DFT results

VCsOF3 (P4bm) / DFT-r2SCAN / largest atomic moment 0.73 μB / magnetisation 0.00 T / lead of parallel spins over the best other order -12 meV per magnetic atom
TaYBa2O6 (R-3) / DFT-HSE06 / net moment 0.00 μB/atom
CdI2-type MnO2, compare: structure / RPBE / volume in RPBE 14.40 Å³ per atom / formation energy in RPBE -1.545 eV per atom / largest moment on an atom in RPBE 2.57 μB; vs expt.: MnO2 (P42/mnm): volume 9.25 Å³/atom (diffraction); MnO2 (pyrolusite, P42/mnm): formation enthalpy -124.2 kcal/mol (298 K)
NiBr2Cl2 (P-3m1) / DFT-HSE06 / theoretical band gap 0.99 eV
RuCr2Li4O7 (P1), transition: Curie / r2SCAN linear response / Curie-Weiss temperature by linear response -288 K
BiLaOSe2 (R-3m) / HSE06+D3 / net moment 0.00 μB/atom
FeRuF6 (P-1) / PBE+U / net moment 0.00 μB/atom
Ru2ThP2 (P4/nmm) / DFT-r2SCAN / energy of formation -1.10 eV/atom
Ta2Ti7C6 (R-3) / DFT-r2SCAN (remark: the magnetic order is undecided) / largest atomic moment 0.14 μB / magnetisation 0.10 T / size of the spin polarisation at Fermi level 38 % / lead of parallel spins over the best other order 1 meV per magnetic atom
Pt4Zr3Sb4 (P-43m) / DFT-HSE06 / theoretical least direct gap 1.69 eV
AlVFe2 (I4/mmm), ISPIN = 1 / DFT-r2SCAN / density 6.95 g/cm³ / cohesive energy 4.61 eV/atom / states at Fermi level 0.044 per eV per atom
NH4SF3 (P-1) / r2SCAN+D4 / energy of formation -1.03 eV/atom
ZrFe2H4 (I41/a) / DFT-r2SCAN / largest atomic moment 2.50 μB / magnetisation 1.14 T / size of the spin polarisation at Fermi level 41 % / lead of parallel spins over the best other order 129 meV per magnetic atom
KSbS2 (R-3m) / r2SCAN+rVV10 / energy of formation -0.81 eV/atom
AgLiCs2F6 (P-3m1) / DFT-r2SCAN (remark: the magnetic order is undecided) / largest atomic moment 0.92 μB / magnetisation 0.13 T / lead of parallel spins over the best other order 0.0 meV per magnetic atom
ZrNa2N2 (P-3m1) / vdW-DF-cx / net moment 0.00 μB/atom
Lu2PbSe4 (P2/m) / DFT-HSE06 / theoretical least direct gap 2.42 eV
CaKSb (Pnma) / DFT-PBE / volume 36.7 Å³/atom
ThCs2I3Cl3 (P31m) / DFT-r2SCAN / density 4.07 g/cm³ / energy above competing phases 38 meV/atom / cohesive energy 3.70 eV/atom
VN2Br2 (Immm) / HSE06+D3 / theoretical band gap 2.49 eV
TcVCl4F2 (C2/m), transition: Curie / r2SCAN linear response, mean field / mean-field Curie temperature by linear response 584 K
Cu2ThP2 (Pnma) / DFT-r2SCAN / net moment 0.00 μB/atom
VBaO3 (Cmc2_1) / r2SCAN+U / density 4.35 g/cm³ / energy above competing phases 65 meV/atom
Mn7Cl8 (R3m) / r2SCAN+rVV10 (remark: the magnetic order is undecided) / net moment 0.20 μB/atom
ScFeSr4O8 (P4/mmm) / DFT-r2SCAN / density 4.91 g/cm³ / energy above competing phases 66 meV/atom / cohesive energy 5.53 eV/atom / states at Fermi level 0.42 per eV per atom
NdLi2Si2 (P4/mmm) / DFT-PBE (remark: 4f moments left out) / net moment 0.00 μB/atom
HgAu2Se2 (C2/m) / r2SCAN+rVV10, harmonic / lowest optical phonon at Γ (negative if imaginary) by r2SCAN 30 cm⁻¹ / highest phonon at Γ without the LO shift by r2SCAN 241 cm⁻¹ / lowest phonon among the waves that double the cell (negative if imaginary) by r2SCAN 2 cm⁻¹ / most imaginary phonon (negative, or 0 if there is none) by r2SCAN 0 cm⁻¹ / top of the phonon spectrum by r2SCAN 246 cm⁻¹ / mean phonon frequency by r2SCAN 113 cm⁻¹
HfNiSn (P-62c) / DFT-PBE / density 11.07 g/cm³ / energy above competing phases 184 meV/atom / cohesive energy 5.22 eV/atom / states at Fermi level 0.81 per eV per atom; vs expt.: HfNiSn (AgAsMg type, F-43m): density 10.5 g/cm³ (powder, X-ray density)
AuLiCl2 (P4_2/mbc) / r2SCANh / theoretical band gap 3.05 eV
MnMg3C (P3m1) / DFT-r2SCAN / largest atomic moment 2.26 μB / magnetisation 0.00 T / size of the spin polarisation at Fermi level 0.0 % / lead of parallel spins over the best other order -11.6 meV per magnetic atom
Sn3Pt2IrU3 (P-62m) / DFT-PBE / net moment 0.88 μB/atom
SbAsS3 (P2_1/c) / DFT-r2SCAN / volume 27.1 Å³/atom